First-principles data

With PET-MAD-S 1.6 (machine-learned potential), we obtain for tetragonal Pb5S2Te3 in I4/mmm, tetragonal a volume of 31.9 A^3/atom.
With HSE06@PBE, we obtain for a sheet of BiSbIBr5 (+2.25% biaxial strain in its plane) a calculated band gap of 3.11 eV.
With WC, we obtain for zinc-blende tin monocarbide in F-43m, cubic a calculated min. direct gap of 0.754 eV.
With r²SCAN, we obtain for cubic elemental selenium in Pm-3m, cubic a volume of 22.2 A^3/atom. In experiments on Se (P21/c), the volume is 30.28 Å³/atom (diffraction).
Calculations on Ba2ZrNbO6 in P4/mmm with GGA-PBE yield a compression modulus of 158 GPa.
Calculations on tetragonal Mg2STe in P4/mmm, tetragonal (at 8 GPa) with GLLB-SC yield a calculated min. direct gap of 3.016 eV.
With GGA-PBEsol, we obtain for wolframite-type scandium orthotantalate in P2/c, monoclinic (+1.6% biaxial strain in the (100) plane, other dimensions held) an energy relative to the unstrained structure of 6.356 meV atom⁻¹ and a half-trace of the in-plane stress tensor (compression negative) of 6.022 GPa.
With PET-OMAD-S (machine-learned potential), we obtain for orthorhombic GaInPSb in Pmm2, orthorhombic (-2% biaxial strain in the (001) plane) (remark: without LO-TO splitting) a highest optical phonon frequency at Γ of 308 cm⁻¹.